Formula & Space group & Case & Functional & Remark & Result & experiment \\
\hline
KTO (KTaO3) & Pm-3m & - & HSE06@PBE & - & computed E_gap 3.9 eV & band gap = 3.5 eV (perovskite) \\
Mo1 S2 Se2 W1 & P-6m2 & periodic 2/2 multilayer & PBE & - & m_e* 0.63 m0 & - \\
tantalum(IV) sulfide (TaS2) & - & atomically thin sheet & r2SCAN & - & electronic density of states near the Fermi level (within about 0.2 eV) 0.724 states/eV per atom & - \\
Al1 Ga4 In1 P6 & P3m1 & periodic 1/1 multilayer & GFN1-xTB (tight binding) & - & B_0 71 GPa & - \\
disodium oxide (Na2O) & Pn-3m & - & r2SCAN & - & density 1.660 g cm⁻³; nearest-neighbor distance averaged over all atoms 2.159 Å; a 4.987 Å; mean Na–neighbor distance (2 nearest neighbors) 2.159 Å & Na2O (Fm-3m): density = 2.39 g/cm³ (298 K) \\
S4 Se4 Sn2 W1 Zr1 & C2/m & periodic 1/1 multilayer & LDA & - & electronic density of states near the Fermi level (within about 0.4 eV) 0.427 states/eV per atom & - \\
C2 Hf1 N2 Zr3 & Cmmm & periodic 1/1 multilayer & LDA & doubtful: it includes the strain energy of another functional's geometry & formation enthalpy -1.6 eV/atom & - \\
Fe1 Li4 O4 Zn1 & P-3m1 & periodic 2/2 multilayer & PBEsol & - & electronic density of states near the Fermi level (within about 0.4 eV) 0.176 states/eV per atom; spin polarization near the Fermi level -99.99 %; maximum local spin moment 3.533 μ_B & - \\
GaS & - & sheet, two layers, parallel, S over Ga & rev-vdW-DF2 & - & EA 4.1 eV & - \\
In2 S1 Se1 & - & atomically thin sheet, 180°-twisted bilayer, Se-on-S stacking & r2SCAN+D4 & doubtful & EA 4.6 eV & - \\
ideal beta-cristobalite germania & - & - & MACE-MPA-0 (machine-learned potential) & - & volume 21 Å³/atom & GeO2 (P42/mnm): volume = 9.22 Å³/atom (diffraction) \\
zinc-blende AlP & F-43m & - & PBEsol & - & B_0 87 GPa & bulk modulus = 95 GPa \\